r²SCAN predicts that C₃HfN₃Zr₅ (Cm) ((001) plane strained biaxially by -2.4%) has an average DOS within approximately ±0.4 eV of the Fermi level of 0.271 states/eV per atom, a ΔE vs. the undeformed cell of 23.26 meV/atom and an average in-plane stress (σ_xx + σ_yy)/2 (tensile > 0) of -12.91 GPa.
LAK gives GaHf₄S₈ (F4̄3m) (in the Ti₄GaS₈ lattice) an average DOS within approximately ±0.4 eV of the Fermi level of 0.320 states/eV per atom.
revTPSS predicts that Ge₂LuO₇Sc (C2) (remark: doubtful: it includes the strain energy of another functional's geometry) has a ΔH_f of -2.61 eV atom⁻¹.
r2SCAN+D3(BJ) gives 1T-PtS₂ (P3̄m1) (+3% equibiaxial strain in (101̄0), other strain components zero) a CBM effective mass of 0.33 m₀.
GGA-PBEsol predicts that L10 FeNi (P4/mmm) (uniaxial strain ∥ [110]: +2.25%) has a volume of 10.8 Å³ per atom. Experimentally, unstrained FeNi (P4/mmm) has a volume of 11.49 Å³/atom (diffraction).
r²SCAN predicts that Br₆OsTl (R3̄m) (uniaxial strain ∥ [112̄0]: +1.5%) (remark: doubtful) has a CBM effective mass of 2.08 m₀.
r²SCAN predicts that Al₂Nb₅W (P4̄m2) has a volume of 17.0 Å³ per atom.
WC predicts that Fe₆PdPt (Fm3̄m) (uniaxial strain ∥ [001]: +0.5%) has an average DOS within approximately ±0.2 eV of the Fermi level of 1.053 states/eV per atom, a spin polarisation near the Fermi level of -67.02 %, a highest spin magnetic moment among all atomic sites of 2.692 Bohr magnetons, a ΔE vs. the undeformed cell of 0.052 meV/atom and a longitudinal stress in uniaxial tension (+) or compression (−) of 0.267 GPa.
SCAN predicts that Al₆Ga₂Ir (P6̄2m) has an average DOS within approximately ±0.2 eV of the Fermi level of 0.293 states/eV per atom.
GW (G0W0@r2SCAN) gives F₃Sb (Ama2) (remark: doubtful: the result may owe much to the strain of another method's geometry) a power reflection coefficient at 589 nm of 5.615 %, an index of refraction at 589 nm of 1.621, an index of refraction at 193 nm of 1.946 and an imaginary refractive index (193 nm) of 0.000. In experiments on F3Sb (Ama2), the refractive index is 1.667 (at 589 nm, greatest principal value).
GGA-PBEsol gives O₈P₂SrTi (C2/c) a volume of 13.0 Å³ per atom. In experiments on O8P2SrTi (C2/c), the volume is 12.90 Å³/atom (293 K, diffraction).
LDA predicts that Fe₆GaTl (P4/mmm) ((001) plane strained biaxially by +1.5%) has an average DOS within approximately ±0.2 eV of the Fermi level of 0.569 states/eV per atom, a spin polarisation near the Fermi level of -21.97 %, a highest spin magnetic moment among all atomic sites of 2.446 Bohr magnetons, a MCA energy (positive for easy-axis anisotropy) of 0.031 meV/atom, a uniaxial magnetocrystalline anisotropy constant K_u (positive for easy axis) of 0.405 MJ/m³ and an orbital contribution to the magnetic moment of the most magnetic element of 0.071 Bohr magnetons.
HSE06 predicts that Ba₄Hf₃O₁₁Ti (P4mm) has a volume of 14.9 Å³ per atom.
LDA predicts that IrTi (P4/mmm) (uniaxial strain ∥ [001]: -1.6%) has a calculated energy gap of 0.00 eV. Measurements on unstrained IrTi (phase not stated) find a band gap of 0 eV (a metal, no gap).
r2SCAN+D3(BJ) predicts that BrC₃N (P2₁/m) (at a pressure of 8 GPa) has a volume of 13.6 Å³ per atom.
HSE06 predicts that AgAlLiS₄Tl (I4̄) has a density of 4.381 g/cm^3, an average nearest-neighbor distance of 2.355 angstrom, a lattice constant a of 5.740 angstrom, a c lattice constant of 10.92 angstrom and a mean bond length between the Li site and its 4 nearest neighbours of 2.435 angstrom.